Simulation summary

[PBEsol] VHfCN (R3m, No. 160): ΔHf = -1.1 eV/atom
[revPBE] WZ InP, +4.5% uniaxial strain along [0001] (remark: without LO-TO splitting): ω_max(Γ) = 286 1/cm; vs lab value: unstrained InP (zinc blende (B3), F-43m): highest zone-centre phonon 306.9 cm⁻¹ (confocal micro-Raman)
[PBE] ordered Ga0.5Al0.5N (P4/mmm, No. 123): second-order elastic constant C33 = 365.8 GPa, second-order elastic constant C44 = 247.0 GPa
[PBE] Re2Fe21C6 (Fm-3m, No. 225): calculated E_CBM − E_VBM over the mesh k-points only (may exceed the true Eg, taken as 0 if below 0.1 eV) = 0.00 eV
[PBE] GeC (Cm), -1.2% uniaxial strain along [010]: average volume per atom = 13 Å3/atom
[MACE-MPA-0 (machine-learned potential)] Sr2HfRuO6 (I4/m, No. 87): average volume per atom = 13 Å3/atom
[r2SCAN+rVV10] ordered GeSe0.5Te0.5 (Pmn21, No. 31), +3.38% shear strain between [001] and [010]: hole effective mass (harmonic mean over directions) = 0.205 m_e, strain energy per atom = 1.215 meV per atom, shear stress = 0.432 GPa
[PBE] S (P3121, No. 152) (remark: doubtful: it relaxed to a cell whose proportions differ from the given one's by over 8%): average volume per atom = 33 Å3/atom; vs lab value: S (Fddd): volume 26.15 Å³/atom (293 K, diffraction)
[PBE] LiHgC12 (P6/mmm, No. 191) (remark: doubtful): average volume per atom = 14 Å3/atom
[LDA] Rb2TaNbO6 (P4/mmm), on the lattice of K2TaNbO6: average nearest-neighbor distance ⟨dNN⟩ = 2.139 Å, mean bond length between the Rb site and its 12 nearest neighbours = 2.795 Å
[r2SCAN+D3(BJ)] MgZnTe2 (P-4m2) (remark: doubtful: it includes the strain energy of another functional's geometry): ΔHf = -0.8 eV/atom
[revTPSS] TiVO4 (Cm): maximum local spin moment = 1.003 μ_B
[PBEsol] HfNiSi2 (Pmn21), +1.5% biaxial strain in the (001) plane, other dimensions held: calculated Eg = 0.0 eV
[B3PW91] Si3Ge2Sn (Imm2, No. 44): calculated Eg = 1.2 eV
[PET-OMat-S (machine-learned potential)] WO3 (P4/nmm) (remark: doubtful): relative energy vs. the P-421m polymorph = -0.29 meV per atom
[PBEsol] Ge2ZnH6 (I4/mmm, No. 139): average volume per atom = 9 Å3/atom
[PET-OMAD-S (machine-learned potential)] ordered In0.6Ga0.4N (R3m, No. 160): second-order elastic constant C44 = 52.90 GPa
[r2SCAN] B6P (R-3m, No. 166), -0.5% uniaxial strain along [0001]: calculated Eg = 2.7 eV; vs lab value: unstrained B6P (boron carbide type, R-3m): band gap 3.3 eV (300 K, indirect, E perpendicular to c, optical absorption)
[PBE+D3(BJ)] A7 Sb: average volume per atom = 30 Å3/atom; vs lab value: volume 30.21 Å³/atom (299 K, diffraction)
[PBEsol] VSe (Cmcm), +2.25% shear strain between [010] and [001]: average nearest-neighbor distance ⟨dNN⟩ = 2.537 Å, shortest V nearest-neighbour distance = 2.530 Å, distance from vanadium to the furthest atom in its first coordination sphere = 2.583 Å
[PBE] Ca2ZrTiO6 (P4/mmm, No. 123), on the lattice of Sr2ZrTiO6 (remark: doubtful): hole effective mass (harmonic mean over directions) = 1.490 m_e
[LDA] H4GaNF4 (I4/mcm, No. 140): ΔHf = -1.9 eV/atom
[PW91] ordered ZrSi0.5Ge0.5 (Pmmm, No. 47) (remark: doubtful): ⟨vF⟩ = 3.928 10⁵ m/s
[PBE+D3(BJ)] NbW3S7Se (P3m1, No. 156), +1% uniaxial strain along [1-100]: mean density of states in a window of roughly ±0.4 eV centred on EF = 0.191 states/eV per atom, strain energy per atom = 1.076 meV per atom, applied uniaxial stress (σ > 0 for tension) = 2.068 GPa